At the MACE-MPA-0 (machine-learned potential) level, CrFeSb2 (space group P-3m1) shows a formation energy per atom of 0.08 eV atom⁻¹.

At the mBJ level, Pb4SnS5 (space group Immm) (remark: doubtful) shows a mh* (harmonic average over directions) of 0.168 m0.

At the RPBE level, Sc2O3 (space group R-3c) (remark: doubtful) shows a mh* (harmonic average over directions) of 1.579 m0.

According to MACE-MPA-0 (machine-learned potential), LaFe4P12 (space group Im-3) (-1% biaxial strain in the (001) plane) has an E_strained − E_unstrained of 3.570 meV/atom and an average in-plane normal stress (+ tensile, − compressive) of -4.141 GPa.

At the DFT-LDA level, ScGaN2 (space group P-4m2) (+4.5% uniaxial strain along [100]) shows a volume per atom of 12.7 Å3/atom.

At the GFN1-xTB (tight binding) level, SnSi4C5 (space group P3m1) shows a single-crystal elastic constant C13 of 80.28 GPa, a single-crystal elastic constant C33 of 421.7 GPa, a single-crystal elastic constant C44 of 92.60 GPa, a polycrystalline Poisson's ratio ν (Hill average) of 0.246, a HV (empirical estimate) of 18.40 GPa and a longitudinal sound velocity vl (polycrystalline) of 9.336 km s⁻¹.

According to HSEsol, Sr2MgWO6 (space group Fm-3m) has a theoretical smallest valence-to-conduction band gap at the same k-point of 4.248 eV. Measurements on Sr2MgWO6 (I4/m) find an optical gap of 3.6 eV (onset of absorption, approximate).

At the DFT (r2SCAN) level, zirconium(III) nitride (space group P6_3/mmc) shows a density of states N(E) averaged over approximately EF ± 0.2 eV of 0.305 states/eV per atom and a Fermi velocity averaged over the Fermi surface of 6.288 10⁵ m/s.

At the GFN1-xTB (tight binding) level, ordered In0.5Al0.5P (space group P3m1) shows a Voigt–Reuss–Hill shear modulus of 29.06 GPa, a polycrystalline Young's modulus (Hill) of 76.38 GPa, a single-crystal elastic constant C11 of 110.4 GPa, a single-crystal elastic constant C12 of 50.91 GPa, a single-crystal elastic constant C13 of 39.65 GPa and a single-crystal elastic constant C33 of 136.4 GPa.

According to DFT-LDA, Cd4SSeTe2 (space group Pmm2) (remark: doubtful) has a density of states N(E) averaged over approximately EF ± 0.2 eV of 0.251 states/eV per atom.

At the DFT (PBEsol) level, calcio-olivine (calcium orthosilicate) (-1.2% (010) biaxial strain) shows a volume per atom of 13.5 Å3/atom. In the lab, unstrained Ca2SiO4 (Pnma) shows a volume of 13.72 Å³/atom (diffraction).

At the DFT (PBEsol) level, Ni2ZnTi (space group Fm-3m) shows a bulk modulus K of 180 GPa.

According to DFT-LDA, ordered PbSn2S1.5Se1.5 (space group Pm) (uniaxially strained by -1% along [001]) has a theoretical Eg of 0.00 eV.

At the DFT (PBEsol) level, silver chromium diselenide (space group R3m) (at the lattice parameters of AgCrS2) shows a magnetization M of 0.73 Bohr magnetons per atom. Measurements on unstrained AgCrSe2 (hexagonal delafossite-type, polar R3m) find a saturation moment per atom of 0.7 μB (single crystal, in a saturating field, pulsed-field magnetization).

According to GLLB-SC, trilithium antimonide (space group Fm-3m) (+2.4% (111) biaxial strain) has a mh* (harmonic average over directions) of 0.318 m0.

According to GFN1-xTB (tight binding), anatase titanium(IV) oxide (+3% biaxial strain in (100), no Poisson relaxation) (remark: doubtful) has an effective mass of electrons of 1.19 m0. Experiment gives unstrained TiO2 (anatase, I41/amd) an electron mass of 1 m_e (smallest effective mass, slightly oxygen-deficient).

According to DFT (PBE), Re6InGeC2 (space group P4/mmm) has a volume per atom of 13.9 Å3/atom.

According to DFT (r2SCAN), CoPd (space group Pm-3m) has a magnetization M of 1.19 Bohr magnetons per atom. In experiments on CoPd (alloy, Fm-3m), the saturation moment per atom is 1.165 μB (magnetic induction).

At the rev-vdW-DF2 level, Cs2CdF2Cl2 (space group P4/mmm) shows a theoretical Eg of 3.20 eV.

According to PET-OMat-S (machine-learned potential), Ni6GeSi5 (space group Pmm2) (-3.6% (001) biaxial strain) has an E_strained − E_unstrained of 29.18 meV/atom and an average in-plane normal stress (+ tensile, − compressive) of -11.50 GPa.

According to DFT (PBE), B3Al3P5As (space group Pmm2) has a mass density of 2.894 g/cm³, a nearest-neighbor distance averaged over all atoms of 2.136 Å, a length of lattice vector a of 3.537 Å, a length of lattice vector b of 10.55 Å, a unit-cell edge length c of 5.274 Å and an avg. NN distance at the B site (4 neighbors) of 2.079 Å.

At the PBE+U level, K2ZnMn2O6 (space group C222_1) shows a formation energy per atom of -1.74 eV atom⁻¹.

According to TPSS, Y2CdP2Br2 (space group R3m) (+1.5% biaxial strain in the (0001) plane) has a theoretical Eg of 0.55 eV.

At the DFT (PBE) level, IrNi3Sn4 (space group R3m) shows a density of states N(E) averaged over approximately EF ± 0.2 eV of 0.465 states/eV per atom.

According to DFT-LDA, SnSi3O8 (space group C2) has a mh* (harmonic average over directions) of 2.626 m0.

According to MS2, cubic hafnium(IV) oxide (space group Fm-3m) (under an applied pressure of 12 GPa) has a volume per atom of 10.3 Å3/atom. Experimentally, HfO2 (Fm-3m) at ambient pressure has a volume of 11.15 Å³/atom (diffraction).

At the PBE+U level, AgPdVF6 (space group P31c) shows a length of lattice vector a of 5.678 Å and a unit-cell edge length c of 9.082 Å.

According to DFT (PBEsol), Ni3Zn3GaBi (space group Amm2) has a mass density of 9.333 g/cm³, a nearest-neighbor distance averaged over all atoms of 2.500 Å, a length of lattice vector a of 4.090 Å, a length of lattice vector b of 5.498 Å, a unit-cell edge length c of 10.30 Å and an avg. NN distance at the Bi site (12 neighbors) of 2.824 Å.

According to DFT (PBEsol), fergusonite lanthanum orthoniobate (-1.5% (001) biaxial strain) has a theoretical Eg of 3.54 eV. Experiment gives unstrained LaNbO4 (monoclinic fergusonite, C2/c) a band gap of 4.35 eV (powder, UV-vis diffuse reflectance).

According to DFT (PBE), aluminum orthotantalate (space group C2/m) (uniaxially strained by -0.5% along [010]) has a maximum first-shell bond length around tantalum of 2.296 Å and a mean transverse normal strain of 0.132 %.

According to PBE+D3(BJ), SnPtS4 (space group P-3m1) has a length of lattice vector a of 3.614 Å, a unit-cell edge length c of 10.65 Å, a mass density of 6.091 g/cm³ and a nearest-neighbor distance averaged over all atoms of 2.485 Å.

According to DFT (r2SCAN), Pb2CGe (space group P-4m2) (remark: without LO-TO splitting) has a highest optical phonon frequency at Γ of 431 cm-1.